Computed values

NaClF2 (I-4m2)
functional: DFT (PBE)
magnetization M: 0.00 μB per atom

Li<sub>2</sub>TaNbO<sub>4</sub> (I-4m2)
functional: DFT (r2SCAN)
V/N: 9.2 Å³/atom

dihafnium selenide (Hf<sub>2</sub>Se) (P6<sub>3</sub>/mmc)
functional: DFT (r2SCAN)
ΔE<sub>f</sub>: -0.93 eV/atom

Ba<sub>3</sub>Mg<sub>2</sub>(CO<sub>3</sub>)<sub>4</sub>(C<sub>2</sub>O<sub>4</sub>) (P-1)
functional: PBE0
V/N: 12.7 Å³/atom

MgMn<sub>3</sub>Fe<sub>8</sub>O<sub>16</sub> (R3m)
functional: r2SCAN+U
ΔE<sub>f</sub>: -1.89 eV/atom

Na<sub>2</sub>Be<sub>3</sub>H<sub>8</sub> (C2)
functional: DFT (r2SCAN)
crystallographic density D<sub>x</sub>: 0.96 g/cm3
E<sub>hull</sub> (compound itself excluded from the hull): 29 meV atom⁻¹
cohesive energy per atom: 2.67 eV/atom

cubic STO (Pm-3m)
functional: DFT (PBE)
V/N: 12.2 Å³/atom
observed: volume 11.91 Å³/atom (diffraction)

RbAu (Fm-3m)
functional: DFT (r2SCAN)
V/N: 42.1 Å³/atom
observed: RbAu (Pm-3m): volume 34.41 Å³/atom (293 K, diffraction)

Rb<sub>5</sub>Co<sub>2</sub>F<sub>12</sub> (P-1)
functional: r2SCAN+U
crystallographic density D<sub>x</sub>: 3.81 g/cm3

Cs<sub>2</sub>MnFeO<sub>4</sub> (I-4)
functional: r2SCAN+U
crystallographic density D<sub>x</sub>: 5.06 g/cm3

Sc<sub>2</sub>Hf<sub>2</sub>Ru<sub>7</sub>As<sub>6</sub> (Fmmm)
functional: DFT (r2SCAN)
magnetization M: 0.10 μB per atom

Zr3Si7C7N3 (P3m1)
functional: DFT (PBE)
crystallographic density D<sub>x</sub>: 4.38 g/cm3
cohesive energy per atom: 6.62 eV/atom
total DOS at the Fermi energy: 0.17 per eV per atom